Simulation summary

According to DFT (PBE), a sheet of HfSSe has a conduction-band effective mass of 0.38 m_e.
At the optB88-vdW level, AuGaLi<sub>2</sub> (space group F-43m) shows a density of electronic states g(E) within roughly 0.2 eV on either side of the Fermi level of 0.301 states/eV per atom and an average v<sub>F</sub> of 10.21 10⁵ m/s.
At the GFN1-xTB (tight binding) level, Ga3AlO6 (space group Cm) (+1.5% shear strain between [100] and [010]) shows a strain energy per atom of 0.602 meV/atom and a shearing stress of 1.164 GPa.
According to B3LYP, F<sub>4</sub>InNa (space group R-3m) has a computed VBM–CBM gap of 6.63 eV.
At the DFT (PBEsol) level, HfMoN<sub>2</sub> (space group P4/mmm) (using the TiMoN<sub>2</sub> cell parameters) shows a density of electronic states g(E) within roughly 0.2 eV on either side of the Fermi level of 0.530 states/eV per atom and an average v<sub>F</sub> of 5.994 10⁵ m/s.
According to RPBE, Cs<sub>2</sub>NbS<sub>6</sub>Ta (space group Fm-3m) has a formation energy of -0.81 eV per atom.
According to DFT (PBEsol), bismuth oxybromide (BiOBr) (space group Pnma) (+0.75% biaxial strain parallel to (001)) has an atomic volume of 21.7 Å^3/atom. Experimentally, unstrained BiOBr (P4/nmm) has a volume of 20.64 Å³/atom (diffraction).
According to DFT-LDA, Al<sub>2</sub>SSe (space group Cm) has a computed E<sub>g</sub> (direct) of 1.526 eV.
According to DFT (PBEsol), Hf2Mo2CN3 (space group P-6m2) (+3% uniaxial strain along [11-20]) has an a of 2.984 Å, a length of lattice vector c of 11.27 Å, a D<sub>calc</sub> of 11.33 g/cm³, an average nearest-neighbor distance of 2.225 Å, a minimum first-shell coordination distance d<sub>min</sub> of Hf of 2.235 Å and a distance from hafnium to the furthest atom in its first coordination sphere of 2.260 Å.
According to LAK, a 2D slab of SSn<sub>2</sub>Te (biaxial in-plane strain ε = +2%) has a strain energy per atom of 6.981 meV/atom and an average in-plane stress σ<sub>2D</sub> (+ tensile, − compressive) of 1.060 N/m.
At the DFT (PBEsol) level, Co<sub>3</sub>Sn<sub>2</sub> (space group R-3m) (+3% biaxial strain parallel to (0001)) shows an a of 5.368 Å, a length of lattice vector c of 18.41 Å, a D<sub>calc</sub> of 8.986 g/cm³, an average nearest-neighbor distance of 2.544 Å, a minimum first-shell coordination distance d<sub>min</sub> of Co of 2.505 Å and a distance from cobalt to the furthest atom in its first coordination sphere of 2.798 Å.
At the HSE06@PBE level, MoSe<sub>8</sub>W<sub>3</sub> (space group Pmm2) (+2.4% [010] uniaxial strain) shows a computed E<sub>g</sub> (direct) of 1.518 eV.
According to DFT (PBE), Ge<sub>3</sub>N<sub>8</sub>Si<sub>3</sub> (space group R3) (-3.6% biaxial strain parallel to (0001)) has a strain along the (0001) plane normal of 1.911 %.
At the DFT (PBE) level, Bi<sub>2</sub>MoO<sub>8</sub>Ti (space group C2) shows a formation energy of -1.97 eV per atom.
According to DFT (PBEsol), MnSnTa2O8 (space group C2/m) (spins ferromagnetic) has a maximum site-projected spin moment of 4.415 μ_B.
According to TPSS, HfSi<sub>4</sub>TiZr<sub>2</sub> (space group Pmm2) has a density of electronic states g(E) within roughly 0.2 eV on either side of the Fermi level of 0.402 states/eV per atom.